Crystal	Symmetry	Case	Functional	Result	measured
senarmontite (Sb2O3)	-	-	r2SCAN meta-GGA	average volume per atom 18.0 A^3/atom	volume = 17.17 Å³/atom (diffraction)
Ti2Sc2O7	C2/m	temperature: 300, grain: 20	Boltzmann equation in PET-MAD, on a structure that the potential relaxed and DFT didn't	mean LTC at 300 K (phonon Boltzmann equation, machine-learned force field) 6.59 W/m·K; largest principal value of the lattice thermal conductivity tensor at 300 K (machine learning interatomic potential, phonon BTE) 7.28 W/m·K; lowest principal lattice thermal conductivity (LTC) at 300 K from a phonon BTE calculation with a machine learning potential (MLP) 6.21 W/m·K; κph anisotropy ratio (max/min, 300 K, MLFF + BTE) 1.17; average lattice thermal conductivity without isotope scattering at 300 K from the Boltzmann transport equation with a machine-learned interatomic potential 6.60 W/m·K; mode-averaged relative phonon linewidth ⟨Γ/ω⟩ (MLFF + BTE, 300 K) 3.19 %	-
titanite (TiCaSiO5)	C2/c	-	r²SCAN+rVV10	modulus of rigidity 73 GPa; elastic modulus (E) 187 GPa	-
NiCoAs4	P21/c	-	r2SCAN meta-GGA	bulk modulus 133 GPa	-
Rb3C6F2	R-3m	-	r2SCAN meta-GGA	calculated density 3.30 g/cm³; energy relative to competing phases 23 meV per atom; E_coh per atom 5.57 eV per atom; density of states at the Fermi level 0.19 per eV per atom	-
Sc4SiS2	Cmcm	-	Meep, on r²SCAN	WGP extinction ratio at 365 nm 21.3 dB; TM transmittance of the wire-grid polarizer at 365 nm 65 %	-
Nb3Ti2Hf(120)	Cmmm	-	GGA-PBEsol	surface energy per unit area 2.19 J/m²	-
Al2CuNaTe4	Pc	-	r²SCAN+rVV10	bulk modulus 42 GPa	-
Lu2Pb4O7	Iba2	-	r2SCAN meta-GGA	calculated density 8.83 g/cm³; energy relative to competing phases 47 meV per atom; E_coh per atom 5.27 eV per atom	-
HfNa2O3	C2/m	-	r2SCAN meta-GGA	magnetization M 0.00 μB/atom	-
Ca5Sb2Te2	Cmce	(010) surface	r²SCAN+rVV10	surface energy per unit area 0.70 J/m²	-
Be2AsN3	Imm2	-	HSE06 hybrid DFT	magnetization M 0.00 μB/atom	-
TiC(11-24)	P63/mmc	-	r2SCAN meta-GGA	surface energy per unit area 2.42 J/m²	TiC (Fm-3m): mean surface energy = 1.19 J/m² (polycrystal)
Bi2Cd	Pnnm	-	r²SCAN+rVV10	average volume per atom 30.5 A^3/atom	-
Ga2Se3	Cmc21	-	an independent-particle absorption spectrum (r²SCAN, shifted to HSE06's gap)	theoretical energy of the absorption threshold above the fundamental gap 0.27 eV; birefringence (λ = 589 nm) 0.558; 589 nm refractive index 2.95	Ga2Se3 (F-43m): refractive index = 2.7 (Wemple-DiDomenico fit to the index from reflectance below the gap)
Si2BP	I-42d	-	r2SCAN meta-GGA	formation energy from the elements -0.20 eV per atom	-